Simulation summary

DFT (r2SCAN) run on Co4 Ge1 Mn2 Sb1 [R-3m] finished: total magnetic moment per atom = 1.37 μB per atom
DFT-PBE run on ZnMnSeS [P3m1], +1.6% biaxial strain in the (0001) plane finished: total magnetic moment per atom = 1.25 μB per atom
DFT-PBE run on WMo2VS8 [P3m1], +3% biaxial strain in the (0001) plane, other dimensions held finished: total magnetic moment per atom = 0.06 μB per atom
DFT-PBEsol run on CrO [P42/mmc], -1.6% biaxial strain in the (001) plane finished: total magnetic moment per atom = 0.00 μB per atom
DFT (LDA) run on vanadium carbide [Fm-3m], in the TaC lattice finished: total magnetic moment per atom = 0.00 μB per atom
WC run on Li2 Nb1 O6 Os1 [R3] finished: total magnetic moment per atom = 0.21 μB per atom
DFT-PBEsol run on In1 N4 Ti3 [Pm-3m], in the Hf3InN4 lattice finished: total magnetic moment per atom = 0.00 μB per atom
DFT (r2SCAN) run on NaFe11O17 [Cm] finished: total magnetic moment per atom = 0.17 μB per atom
DFT (r2SCAN) run on Cr1 F6 K1 Na1 [P63mc] finished: total magnetic moment per atom = 0.22 μB per atom
DFT-PBEsol run on Cu7 Mn1 Sb4 [Amm2] finished: total magnetic moment per atom = 0.26 μB per atom
DFT-PBEsol run on O8 Ti3 V1 [P-4m2] finished: total magnetic moment per atom = 0.08 μB per atom
DFT-PBE run on O4 Ti1 V1 [Cmmm], in the WVO4 lattice finished: total magnetic moment per atom = 0.17 μB per atom
WC run on O6 Ru1 Sr2 Zr1 [C2/m], ε_[001] = -0.8%, uniaxial finished: total magnetic moment per atom = 0.20 μB per atom
DFT (r2SCAN) run on Ag2 F6 Mn2 O1 [Fd-3m] finished: total magnetic moment per atom = 0.84 μB per atom
DFT (LDA) run on Al3 Fe1 La4 O12 [Im-3m] finished: total magnetic moment per atom = 0.25 μB per atom
DFT-PBEsol run on Cd13 Fe1 [C2/m], ε_[010] = +3%, uniaxial (remark: doubtful) finished: total magnetic moment per atom = 0.15 μB per atom
PBE+U run on Ba5 Cr2 O15 V3 [Cm] finished: total magnetic moment per atom = 0.28 μB per atom
DFT (LDA) run on Te3 V2 [R-3], in the Cr2Te3 lattice finished: total magnetic moment per atom = 0.67 μB per atom
PBE+U run on Eu1 Ni2 Pb1 Sn3 [Pnma] finished: total magnetic moment per atom = 1.01 μB per atom
DFT (LDA) run on Co4 Fe3 Ge3 Ni2 [P-3m1], in the Fe3Co4Ni2Si3 lattice finished: total magnetic moment per atom = 1.05 μB per atom
DFT-PBEsol run on Fe3 Ni1 Si1 [P213], +3.6% equibiaxial strain in (001) finished: total magnetic moment per atom = 1.37 μB per atom
DFT (r2SCAN) run on Fe1 O2 Tl2 [Ibam] finished: total magnetic moment per atom = 0.00 μB per atom
DFT-PBEsol run on Nb1 O4 Ru1 [Cmmm], in the VNbO4 lattice finished: total magnetic moment per atom = 0.14 μB per atom
LDA (VWN) run on B2 Co3 Gd1 [P6/mmm], ε_[0001] = +1.5%, uniaxial finished: total magnetic moment per atom = 1.16 μB per atom; vs experiment: unstrained B2 Co3 Gd1 (P6/mmm): saturation moment per atom = 1.09 μB (magnetization at 4.2 K up to 7 T)